Calculated properties

When CoCuPd8 [Cmmm] (at 6 GPa) is calculated with HSE06 hybrid DFT, the volume is 14.0 Å³ per atom.

When AgCuGa [No. 187] is calculated with r2SCAN meta-GGA, the volume is 14.8 Å³ per atom.

We ran r2SCAN meta-GGA on Li2YO6I [No. 148] (at 16 GPa) and found that its volume is 10.3 Å³ per atom.

We ran r2SCAN meta-GGA on ordered Mg0.5Zn0.5O [No. 187] (+3% biaxial strain in the (10-10) plane) and found that its volume is 11.4 Å³ per atom.

When IrPdCuAl [No. 216] (-1% uniaxial strain along [110]) is calculated with HSE06 hybrid DFT, the volume is 13.3 Å³ per atom.

We ran DFT (PBEsol) on Li4CuNBrCl [No. 44] (-1% biaxial strain in the (010) plane) and found that its volume is 15.9 Å³ per atom.

We ran PET-OMat-S (machine-learned potential) on Au3Ag2In [No. 187] and found that its volume is 18.9 Å³ per atom.

When TiMo2SiC4 [No. 156] is calculated with TM, the volume is 12.0 Å³ per atom.

We ran SOGGA on Mg3Zn2Sn [P4/mmm] and found that its volume is 19.2 Å³ per atom.

We ran r2SCAN meta-GGA on Zr2AuAg [No. 99] and found that its volume is 19.9 Å³ per atom.

We ran rev-vdW-DF2 on Au2SiSb [No. 160] and found that its volume is 20.9 Å³ per atom.

When Mg2ScPd2 [C2/m] is calculated with DFT-LDA, the volume is 16.7 Å³ per atom.

We ran PET-OMat-S (machine-learned potential) on MnGaP2O8 [C2] and found that its volume is 14.9 Å³ per atom.

When In3GaAs3Sb [No. 25] is calculated with DFT (PBEsol), the volume is 28.2 Å³ per atom.

When Pb2SnSe2Te [Immm] is calculated with DFT-LDA, the volume is 28.2 Å³ per atom.

When ZnRhCuSi [No. 216] is calculated with r2SCAN meta-GGA, the volume is 12.7 Å³ per atom.

When WRu5Al4 [No. 123] is calculated with WC, the volume is 13.6 Å³ per atom.

We ran HISS on ZnPt2In [Pmm2] and found that its volume is 15.9 Å³ per atom.

We ran DFT-LDA on Zr2PbAsTe2 [P-4m2] and found that its volume is 22.7 Å³ per atom.

We ran PET-OMat-S (machine-learned potential) on alpha-tin(II) sulfide (-2.25% biaxial strain in the (001) plane) and found that its volume is 25.4 Å³ per atom. When unstrained SnS (Pnma) is measured, the volume is 24.19 Å³/atom (diffraction).

When Ag2Cu5 [No. 139] is calculated with HSE06 hybrid DFT, the volume is 13.7 Å³ per atom.

We ran r2SCAN meta-GGA on gamma-tellurium dioxide (-3.6% uniaxial strain along [100]) and found that its volume is 15.4 Å³ per atom. In experiments on unstrained TeO2 (P212121), the volume is 15.23 Å³/atom (diffraction).

We ran SCAN on platinum digermanide [No. 225] and found that its volume is 17.5 Å³ per atom. Experiment gives PtGe2 (Pnnm) a volume of 17.39 Å³/atom (diffraction).

When Y4SnN2S [No. 187] is calculated with AM05, the volume is 18.8 Å³ per atom.

When cubic double perovskite strontium aluminum tantalate is calculated with AM05, the volume is 11.8 Å³ per atom.

We ran HSE06 hybrid DFT on LiY2RuO6 [P21/c] (remark: not the ground state) and found that its volume is 11.2 Å³ per atom.

We ran HSE06 hybrid DFT on HfMoSi2C4 [No. 156] (-2% biaxial strain in the (0001) plane) and found that its volume is 11.9 Å³ per atom.

When Cs2SnCl4Br2 [No. 12] is calculated with DFT (PBEsol), the volume is 32.6 Å³ per atom.

We ran BEEF-vdW on ordered AlP0.6As0.4 [No. 8] and found that its volume is 21.9 Å³ per atom.

We ran DFT (PBEsol) on chalcopyrite copper indium diselenide and found that its volume is 24.1 Å³ per atom. Experimentally, CuInSe2 (I-42d) has a volume of 24.30 Å³/atom (293 K, diffraction).

When Li6AsO5I [No. 216] is calculated with WC, the volume is 12.2 Å³ per atom.

When HfZrCu [No. 107] is calculated with r2SCAN meta-GGA, the volume is 18.9 Å³ per atom.